DFT results

1. Na9TaV2Te12 (No. 156): DFT-HSE06 calculated band gap 1.01 eV
2. hexagonal diamond Si (P63/mmc): rSCAN calculated band gap 0.61 eV; vs measured: band gap 1.2 eV (4-layer polytype, optical transmission)
3. HfTiMo2N2 (No. 74): DFT-PBEsol calculated band gap 0.00 eV
4. La2Ni2Ag(101) surface (No. 127), 11.8 Å thick layer: DFT-HSE06 calculated band gap 0.00 eV
5. Nb4NiAs(101) surface (No. 124), 3.9 Å thick layer: DFT-HSE06 calculated band gap 0.00 eV
6. LuScNi2Ga4 (No. 38): r2SCAN+rVV10 calculated band gap 0.00 eV
7. SrNiF4(010) surface (No. 36), 21.5 Å thick layer: DFT (LDA) (remark: not the ground state) calculated band gap 0.26 eV
8. zincblende aluminium arsenide (No. 216): HSE06@PBE calculated band gap 2.09 eV; vs measured: band gap 2.16 eV (approximate)
9. NbW4Mo5 (No. 123): DFT-HSE06 calculated band gap 0.00 eV
10. NbPd4(100) surface (No. 87), 15.6 Å thick layer: DFT-HSE06 calculated band gap 0.00 eV
11. IrNiSi(110) surface (No. 216), 3.8 Å thick layer: DFT-HSE06 calculated band gap 0.00 eV
12. SrTiSb2 (No. 166): DFT-PBEsol calculated band gap 0.00 eV
13. Sr2CdO3(001) surface (No. 71), 10.4 Å thick layer: sX-LDA calculated band gap 2.08 eV
14. SnGeC2 (No. 115): r2SCAN+D3(BJ)-ATM calculated band gap 1.56 eV
15. Ag4Cu5(001) surface (No. 2), 5.8 Å thick layer: DFT-HSE06 calculated band gap 0.00 eV
16. Ta4GeSi(101) surface (No. 124), 5.9 Å thick layer: DFT-HSE06 calculated band gap 0.00 eV
17. PuIn(110) surface (No. 123), 6.6 Å thick layer: DFT-HSE06 calculated band gap 0.00 eV
18. AgZnVO4(100) surface (No. 82), 12.6 Å thick layer: DFT-HSE06 calculated band gap 3.80 eV
19. Sc4Ni2GaGe4(110) surface (No. 12), 7.6 Å thick layer: HSE12s calculated band gap 0.00 eV
20. LaYBi2(11-20) surface (No. 166), 11.3 Å thick layer: r2SCAN+SOC calculated band gap 0.00 eV
21. Au5Ag2(100) surface (No. 15), 12.8 Å thick layer: DFT-r2SCAN calculated band gap 0.00 eV
22. ZrPd2Al5, slab cut parallel to the (100) plane, about 10 Å thick, orientation given in the ordered crystal's axes, with indium in place of the outermost aluminum: HISS calculated band gap 0.00 eV
23. Ca3CuN2O(110) surface (No. 123), 4.9 Å thick layer: DFT-HSE06 calculated band gap 0.00 eV
24. Hf2S2TeSe, 2D sheet: DFT-HSE06 calculated band gap 1.13 eV
25. NiAs-type aluminum monophosphide(10-10) surface (No. 194), 12.4 Å thick layer: DFT-HSE06 calculated band gap 0.00 eV; vs measured: bulk AlP (zinc blende, F-43m): band gap 2.43 eV (298 K)
26. InBiS (No. 12), 2D sheet, 1 layer thick: HSE06+D3 calculated band gap 1.95 eV
27. NbW2AlN4 (P3m1), (11-20) surface, 4.5 Å film: DFT-HSE06 calculated band gap 0.26 eV
28. TiTa2NbC4 (P4/mmm), (110) surface, 6.6 Å film: DFT-HSE06 calculated band gap 0.00 eV
29. Li2TlAsI6, slab cut parallel to the (11-20) plane, ~11 Å thick, indexed on the ordered crystal's axes: DFT-r2SCAN calculated band gap 1.86 eV
30. TiPtSi2(100) surface (No. 31), 10.0 Å thick layer: DFT-HSE06 calculated band gap 0.00 eV
31. Pb4CdS3Se2(11-20) surface (No. 160), 4.2 Å thick layer: DFT (LDA) calculated band gap 1.55 eV
32. V4SiSb2 (I4/mcm): DFT-PBEsol calculated band gap 0.00 eV